Calculated properties

At the PET-OMat-S (machine-learned potential) level, VHfSi2O7 [C2] (remark: without LO-TO splitting) shows a top zone-centre optical mode of 1146 cm⁻¹. At the PET-MAD-S 1.6 (machine-learned potential) level, RhZr2Mg [P4mm] shows an isotropic shear modulus μ (Hill approximation) of 41.57 GPa, an E_VRH of 106.5 GPa, a single-crystal elastic constant C11 of 144.8 GPa, a single-crystal elastic constant C12 of 60.69 GPa, a single-crystal elastic constant C13 of 63.82 GPa and a single-crystal elastic constant C33 of 86.22 GPa. According to BEEF-vdW, NbAlO4 [F-43m] has a wavenumber of the lowest-lying optical phonon at the Brillouin zone centre (negative if imaginary) of 16.78 cm⁻¹. According to r2SCAN meta-GGA, Zr3Nb2TiN6 [P3m1] has an electronic density of states near the Fermi level (within about 0.4 eV) of 0.313 states/eV per atom. At the r2SCAN+SOC level, Nb2Zr3MoN6 [P-6m2] (lattice parameters set to HfZr3Nb2N6 values) shows an electronic density of states near the Fermi level (within about 0.4 eV) of 0.475 states/eV per atom. At the PET-MAD-S 1.6 (machine-learned potential) level, Ga2GeSe [I-42d] shows a single-crystal elastic constant C44 of 38.54 GPa, a highest Γ-point phonon frequency of the simulation cell of 300.3 cm⁻¹, a polycrystalline Poisson's ratio ν (Hill average) of 0.284, a longitudinal sound speed in the polycrystalline material of 4.466 km s⁻¹, a shear sound speed (polycrystalline) of 2.453 km s⁻¹ and a Debye temperature from elastic constants of 283.3 K. At the SG4 level, ZrKF5 [Immm] shows a relative permittivity ε_r (electronic contribution, averaged over directions) of 1.920 and a directionally averaged long-wavelength refractive index of 1.386. At the r2SCAN meta-GGA level, AlInBa2O5 [Imma] shows a volume of 15 A^3/atom. Measurements on AlInBa2O5 (P63/mmc) find a volume of 15.78 Å³/atom (diffraction).